DFT results

Task: estimate the PBE+U result for Mg3CrO5 (space group P4/nmm).
Answer: mean atomic volume 11.5 Å³ per atom

Task: estimate the MACE-MPA-0 (machine-learned potential) result for L10 AgAu ([100] axis strained uniaxially by +1.5%).
Answer: mean atomic volume 18.0 Å³ per atom

Task: estimate the DFT-PBEsol result for wurtzite cadmium(II) telluride (space group #186) (under biaxial strain of +1.6% in the (0001) plane).
Answer: mean atomic volume 34.5 Å³ per atom
Experiment gives unstrained CdTe (F-43m) a volume of 34.01 Å³/atom (diffraction).

Q: What does PET-MAD-S 1.6 (machine-learned potential) give for Pb3Ba (space group #166) ([0001] axis strained uniaxially by +1%)?
A: The mean atomic volume is 34.5 Å³ per atom.

Q: What does DFT-PBEsol give for C3Si (space group #160)?
A: The mean atomic volume is 8.1 Å³ per atom.

Q: What does GFN1-xTB (tight binding) give for Sn5Si3 (space group #156)?
A: The mean atomic volume is 28.9 Å³ per atom.

Q: What does DFT-r2SCAN give for TaHfW2N4 (space group Pmm2) (Pmm2 order with 44% unlike pairs)?
A: The mean atomic volume is 10.7 Å³ per atom.

Task: estimate the PET-OMat-S (machine-learned potential) result for Rb2Ge2Br3I3 (space group Pmmm) (at 1.5 GPa).
Answer: mean atomic volume 36.3 Å³ per atom

Task: estimate the MACE-MPA-0+D3(BJ) (machine-learned potential) result for TiBaO2S (space group #123) (under an applied pressure of 5 GPa).
Answer: mean atomic volume 15.4 Å³ per atom

Task: estimate the PET-OMAD-S+D3(BJ) (machine-learned potential) result for ZnHgS2 (space group #156) (under biaxial strain of +0.8% in the (0001) plane).
Answer: mean atomic volume 21.6 Å³ per atom

Task: estimate the SevenNet-0 (machine-learned potential) result for MgCd3Zn2O6 (space group P3m1).
Answer: mean atomic volume 14.6 Å³ per atom

Q: What does PBE+D3(BJ) give for Sn3S2Se4 (space group #146) (under an applied pressure of 1.5 GPa)?
A: The mean atomic volume is 23.5 Å³ per atom.

Q: What does DFT-PBE give for AlGa3In2P6 (space group #156)?
A: The mean atomic volume is 22.7 Å³ per atom.

Task: estimate the PET-MAD-S 1.6 (machine-learned potential) result for YLaBr3Cl3 (space group #174) (under biaxial strain of +1.5% in the (0001) plane).
Answer: mean atomic volume 27.9 Å³ per atom

Q: What does DFT-PBEsol give for BaTeO4 (space group F-43m)?
A: The mean atomic volume is 20.9 Å³ per atom.
Experimentally, BaTeO4 (P21/c) has a volume of 16.71 Å³/atom (295 K, diffraction).

Q: What does PET-OMAD-S (machine-learned potential) give for GeSiC2 (space group R3m)?
A: The mean atomic volume is 11.5 Å³ per atom.

Task: estimate the MACE-MPA-0 (machine-learned potential) result for γ-Nb4N3 (space group #139) (under biaxial strain of +3% in the (001) plane).
Answer: mean atomic volume 12.6 Å³ per atom

Task: estimate the Stillinger-Weber (force field) result for 6H-zinc monoselenide ([1-100] axis strained uniaxially by +3%).
Answer: mean atomic volume 23.0 Å³ per atom
In the lab, unstrained ZnSe (F-43m) shows a volume of 22.55 Å³/atom (diffraction).

Q: What does DFT-PBE give for NbVO5 (space group Cm)?
A: The mean atomic volume is 13.4 Å³ per atom.

Task: estimate the GFN1-xTB (tight binding) result for Sn2GeSi7 (space group #160) (under biaxial strain of +1.5% in the (0001) plane).
Answer: mean atomic volume 24.5 Å³ per atom

Q: What does PET-OMAD-S (machine-learned potential) give for Bi2SnSr (space group #139)?
A: The mean atomic volume is 30.0 Å³ per atom.

Task: estimate the MACE-MPA-0 (machine-learned potential) result for Nb3TaC4 (space group #47) ([001] axis strained uniaxially by +3%).
Answer: mean atomic volume 11.5 Å³ per atom

Task: estimate the MACE-MPA-0 (machine-learned potential) result for Al7Ru2Nb3 (space group #69) (under biaxial strain of -1.5% in the (100) plane).
Answer: mean atomic volume 15.5 Å³ per atom

Task: estimate the SevenNet-l3i5 (machine-learned potential) result for low clinoenstatite magnesium metasilicate (under biaxial strain of -0.8% in the (010) plane).
Answer: mean atomic volume 10.7 Å³ per atom
Measurements on unstrained MgSiO3 (P21/c) find a volume of 10.41 Å³/atom (diffraction).

Q: What does CHGNet 0.3.0 (machine-learned potential) give for Ti4CN3 (space group #65)?
A: The mean atomic volume is 9.7 Å³ per atom.

Task: estimate the DFT-PBEsol result for Al2PAs (space group P3m1).
Answer: mean atomic volume 21.7 Å³ per atom

Task: estimate the MACE-MPA-0 (machine-learned potential) result for Zr2PbSnO6 (space group #25).
Answer: mean atomic volume 15.2 Å³ per atom

Task: estimate the DFT-r2SCAN result for Cu2HfSc (space group #123).
Answer: mean atomic volume 16.9 Å³ per atom

Q: What does PET-OMat-S (machine-learned potential) give for In2B2SbAs2P (space group Pmm2)?
A: The mean atomic volume is 21.4 Å³ per atom.

Task: estimate the revTPSS result for Cr3Se4 (space group #12) (nonmagnetic calculation).
Answer: mean atomic volume 15.7 Å³ per atom

Q: What does PET-OMat-S (machine-learned potential) give for HfW2VN2 (space group P4mm) (at 6 GPa)?
A: The mean atomic volume is 12.0 Å³ per atom.

Q: What does rev-vdW-DF2 give for ZrWS2Se2 (space group #156)?
A: The mean atomic volume is 21.3 Å³ per atom.